First-principles data

formula	symmetry	system	method	remark	result	measured
tetragonal TiSnO3	P4mm	-	HSE	-	calculated energy gap 2.23 eV	TiSnO3 (R-3): band gap 1.82 eV (powder, diffuse reflectance)
wolframite-type gallium tantalate	-	-	r²SCAN	-	calculated energy gap 4.03 eV	band gap 4.61 eV (powder, diffuse reflectance)
Al3MoTi4	P4/mmm	neutral Al-on-Mo antisite, simulation box of 32 atoms	r²SCAN	doubtful: a label or description may not fit the structure that was computed	average outward displacement of the defect's nearest neighbors 0.002 Å	-
ZnAuPdSc	F-43m	(110) facet, 13.5 Å thick layer	mTASK	-	workfunction 3.44 eV	-
Al11RhO18	P1	middle pair	DD-RSH-CAM	doubtful: the cells may differ in a second way, such as a distortion that only some of them made, so their differences needn't come from the stated change	calculated largest energy gap near the Fermi level 6.227 eV; calculated HOMO-LUMO gap 6.227 eV	-
Mg5CaAs4	P-3m1	(11-20) facet, 6.4 Å thick layer	HSE	-	mean nearest-neighbor separation 2.659 Å; slab thickness between the outermost nuclei 4.628 Å; minimum interatomic distance 2.575 Å	-
orthorhombic Cu2BaSe2	-	(010) facet, 8.3 Å thick layer	HSE	-	calculated energy gap 1.79 eV	Cu2BaSe2 (Pnma): optical gap 1.8 eV (roughly, at room temperature, by optical transmission and diffuse reflectance, on a polycrystal)
RuO2	Pa-3	Sr substituting for Ru, 1 in 8	r²SCAN	-	near-Fermi-level density of states (DOS, window half-width ≈ 0.4 eV) 0.599 states/eV per atom	-
YAu	Cmcm	(100) surface, 5.5 Å film	TM	doubtful: it includes the strain energy of another functional's geometry	surface energy per unit area 1.35 J m-2	-
Cu4Ag5	I4mm	neutral Ag vacancy (site 4 of 5), in the silver-rich limit, using a cell of 36 atoms	DFT-LDA	doubtful: it includes the strain energy of another functional's geometry	formation energy E_f 1.62 eV	-
YSiGeTaO8	I-4m2	-	MACE-MPA-0 (machine-learned potential)	-	shear modulus (VRH average) 69.83 GPa; VRH-averaged elastic modulus E 185.4 GPa; second-order elastic constant C11 302.3 GPa; second-order elastic constant C12 65.56 GPa; second-order elastic constant C13 118.7 GPa; second-order elastic constant C33 454.7 GPa	-
Ga3Pt4Sr2As	C222	neutral Ga vacancy (4-fold site), 30-atom supercell, referenced to the pure elements	r²SCAN+SOC	doubtful: it includes the strain energy of another functional's geometry	formation energy E_f 0.83 eV	-